DFT results

| formula | symmetry | case | method | long-wave refractive index by independent particles | long-wave birefringence by independent particles | lab value |
|---|---|---|---|---|---|---|
| TlBiS2 | R3m | gap: HSE06, wavelength: 589, thickness: 500 | r2SCAN+rVV10 with independent particles and HSE06's gap, at long wavelengths | 3.45 | 0.170 | - |
| Cs₂CrCl₆ | I4/mmm, #139 | gap: HSE06, wavelength: 589, thickness: 500 | r2SCAN+rVV10 with independent particles and HSE06's gap, at long wavelengths | 1.97 | 0.197 | - |
| Na2SnI4 | C2/m | gap: HSE06, wavelength: 589, thickness: 500 | r2SCAN with independent particles and HSE06's gap, at long wavelengths | 2.20 | 0.212 | - |
| LuInF₆ | Fm3̄m, #225 | gap: HSE06, wavelength: 300, thickness: 500 | r2SCAN with independent particles and HSE06's gap, at long wavelengths | 1.38 | 0.000 | - |
| LiTaMoO₆ | P2₁/c, #14 | gap: G0W0, wavelength: 285, thickness: 500 | r2SCAN with independent particles and G0W0's gap, at long wavelengths | 2.35 | 0.033 | - |
| HgCdS2 | Ibam | gap: HSE06, wavelength: 589, thickness: 500 | r2SCAN+rVV10 with independent particles and HSE06's gap, at long wavelengths | 2.51 | 0.410 | - |
| NaTa(BO₃)₂ | R3̄, #148 | gap: G0W0, wavelength: 589, thickness: 500 | r2SCAN with independent particles and G0W0's gap, at long wavelengths | 1.74 | 0.103 | - |
| Cs₂OsWO₈ | I4̄2m, #121 | gap: HSE06, wavelength: 589, thickness: 500 | r2SCAN with independent particles and HSE06's gap, at long wavelengths | 1.89 | 0.039 | - |
| CsSbF6 | R-3 | gap: HSE06, wavelength: 589, thickness: 500 | r2SCAN with independent particles and HSE06's gap, at long wavelengths | 1.44 | 0.008 | refractive index = 1.4 (powder, at 589 nm, in the basal plane, grain immersion in white light) |
| Rb₂Ge₂O₅ | R32, #155 | gap: HSE06, wavelength: 589, thickness: 500 | r2SCAN+rVV10 with independent particles and HSE06's gap, at long wavelengths | 1.59 | 0.030 | - |
| BaCdOTe | Cmc2₁, #36 | gap: own, wavelength: 589, thickness: 500 | r2SCAN with independent particles and r2SCAN's gap, at long wavelengths | 2.35 | 0.170 | - |
| delafossite CuGaO₂ | - | gap: HSE06, wavelength: 290, thickness: 500 | r2SCAN+rVV10 with independent particles and HSE06's gap, at long wavelengths | 2.14 | 0.231 | - |
| ZnAl₂Se₄ | Pmm2, #25 | gap: HSE06, wavelength: 589, thickness: 500 | r2SCAN with independent particles and HSE06's gap, at long wavelengths | 2.39 | 0.050 | - |
| Ra5Ba3Te8I8 | Cm | gap: HSE06, wavelength: 589, thickness: 500 | r2SCAN with independent particles and HSE06's gap, at long wavelengths | 2.66 | 0.646 | - |
| PbHg₂Br₃Cl₃ | R3, #146 | gap: HSE06, wavelength: 589, thickness: 500 | r2SCAN+rVV10 with independent particles and HSE06's gap, at long wavelengths | 2.21 | 0.039 | - |
| Cs₇S₄I₈ | C222, #21 | gap: own, wavelength: 589, thickness: 500 | r2SCAN+rVV10 with independent particles and r2SCAN+rVV10's gap, at long wavelengths | 1.98 | 0.285 | - |
| KBaAs | F4̄3m, #216 | gap: HSE06, wavelength: 589, thickness: 500 | r2SCAN+rVV10 with independent particles and HSE06's gap, at long wavelengths | 2.42 | 0.000 | - |
| Rb₂ZnO₂ | I4/mmm, #139 | gap: HSE06, wavelength: 291, thickness: 500 | r2SCAN+rVV10 with independent particles and HSE06's gap, at long wavelengths | 1.70 | 0.180 | - |
| delafossite CuScO₂ | R3̄m, #166 | gap: HSE06, wavelength: 589, thickness: 500 | r2SCAN+rVV10 with independent particles and HSE06's gap, at long wavelengths | 2.20 | 0.163 | - |
| SrHI | P4/nmm, #129 | gap: HSE06, wavelength: 532, thickness: 500 | r2SCAN with independent particles and HSE06's gap, at long wavelengths | 1.96 | 0.018 | - |
| Rb2Te2 | Pbam | gap: HSE06, wavelength: 500, thickness: 500 | r2SCAN+rVV10 with independent particles and HSE06's gap, at long wavelengths | 2.38 | 0.659 | - |
| gamma-PdCl₂ | - | gap: HSE06, wavelength: 589, thickness: 500 | r2SCAN+rVV10 with independent particles and HSE06's gap, at long wavelengths | 2.32 | 0.479 | refractive index = 2.5 (monoclinic, at 589 nm, greatest principal value) |
| Zn₂B₂O₅ | Cm, #8 | gap: HSE06, wavelength: 589, thickness: 500 | r2SCAN+rVV10 with independent particles and HSE06's gap, at long wavelengths | 1.67 | 0.078 | - |
| NaPa₃O₈ | C2/m, #12 | gap: HSE06, wavelength: 589, thickness: 500 | r2SCAN+rVV10 with independent particles and HSE06's gap, at long wavelengths | 2.18 | 0.073 | - |